First-principles data

Calculations on Ta$_{4}$NbWCN$_{5}$ (Pm) (+2.25% strain applied along the [010] axis) with DFT (PBE) yield a volume of 12 Å³ per atom.
With MACE-MPA-0 (machine-learned potential), we obtain for HfZrNb2O8 (P2/m) a volume of 11 Å³ per atom.
Calculations on lithium metatantalate (LiTaO$_{3}$) (R$\bar{3}$c) with HSE06@PBE yield a calculated band gap of 5.1 eV. Experimentally, LiTaO3 (R3c) has a band gap of 4.5 eV (UV absorption edge).
With PET-OMat-S (machine-learned potential), we obtain for MgAl$_{2}$CGe (P3m1) a lowest optical phonon at the zone centre (negative if imaginary) of 154.6 cm⁻¹.
Calculations on Si$_{7}$C (C2/m) ((001) plane strained biaxially by +2.25%, remaining dimensions unchanged) with DFT (r2SCAN) yield a density of states within about 0.4 eV of the Fermi level of 0.060 states/eV per atom, an energy relative to the unstrained cell of 14.04 meV/atom and a mean in-plane stress, positive in tension of 5.494 GPa.
With DFT (r2SCAN), we obtain for MnSbS$_{2}$Br (C2/m) (ferromagnetic configuration) (remark: doubtful: it includes the strain energy of another functional's geometry) a formation energy of -0.8 eV per atom.
With DFT (r2SCAN), we obtain for YLuF$_{6}$ (P2/m) (remark: without LO-TO splitting) a highest zone-center phonon of 468 cm⁻¹.
With DFT (PBEsol), we obtain for Ge$_{3}$SO$_{6}$ (P2$_{1}$/m) (remark: doubtful: it includes the strain energy of another functional's geometry) a formation energy of -1.2 eV per atom.
Calculations on distrontium copper trioxide (Sr$_{2}$CuO$_{3}$) (Immm) with DFT (PBE) yield a volume of 15 Å³ per atom. In experiments on it, the volume is 14.54 Å³/atom (diffraction).
Calculations on PbSrRu$_{2}$O$_{6}$ (Fm$\bar{3}$m) with LAK yield a volume of 13 Å³ per atom.
Calculations on SrGdO$_{2}$Br (Cmcm) with PBE+U yield a magnetic moment of 0.0 μB per atom.
Calculations on CuZnO$_{2}$ (P3m1) (at a pressure of 10 GPa) with DFT (PBE) yield a density of states within about 0.4 eV of the Fermi level of 0.564 states/eV per atom.
Calculations on Ru$_{8}$CuAl$_{7}$ (I4/mmm) (biaxial ε$_{∥}$ = +1%, (001) plane) with PET-OMat-S (machine-learned potential) yield a volume of 14 Å³ per atom.
With PBE+D3(BJ), we obtain for NbWMo$_{2}$S$_{8}$ (Cm) (+1.2% strain applied along the [010] axis) a volume of 17 Å³ per atom.
Calculations on titanium orthosilicate (TiSiO$_{4}$) (Cmmm) with revPBE yield a lowest optical phonon at the zone centre (negative if imaginary) of -30.98 cm⁻¹.
With DFT (PBE), we obtain for PdNiSi$_{2}$ (Pmn2$_{1}$) (-1.2% strain applied along the [010] axis) a density of states within about 0.2 eV of the Fermi level of 0.247 states/eV per atom.
With DFT (LDA), we obtain for TiRuO$_{4}$ (P2$_{1}$/c) (biaxial ε$_{∥}$ = +3%, (010) plane) a density of states within about 0.4 eV of the Fermi level of 0.680 states/eV per atom and a largest spin moment on one atom of 0.000 μB.
Calculations on wurtzite cadmium(II) sulfide (P6$_{3}$mc) with DFT (PBEsol) yield a calculated smallest direct gap of 0.984 eV. Experimentally, it has a band gap of 2.41 eV.
Calculations on In$_{5}$AlP$_{2}$As$_{4}$ (Pm) with DFT (r2SCAN) (remark: doubtful: it includes the strain energy of another functional's geometry) yield a formation energy of -0.4 eV per atom.
Calculations on LaNiGa$_{2}$ (Cmmm) (at a pressure of 12 GPa) with DFT (PBEsol) yield a volume of 17 Å³ per atom.
With PET-OMat-S (machine-learned potential), we obtain for zinc germanium dinitride (ZnGeN$_{2}$) (P2$_{1}$/c) a volume of 12 Å³ per atom. Experiment gives ZnGeN2 (Pna21) a volume of 11.40 Å³/atom (diffraction).
Calculations on delta-tantalum(III) nitride (Fm$\bar{3}$m) with DFT (LDA) yield a mean Fermi velocity of 10.47 10⁵ m/s.
With DFT (PBEsol), we obtain for VSe (Fm-3m) (started as R-3m) (remark: not the ground state) a magnetic moment of 1.4 μB per atom.
With DFT (PBEsol), we obtain for In$_{2}$GaAlAs$_{4}$ (Cm) a mean distance from the As site to its 4 nearest neighbours of 2.549 Å.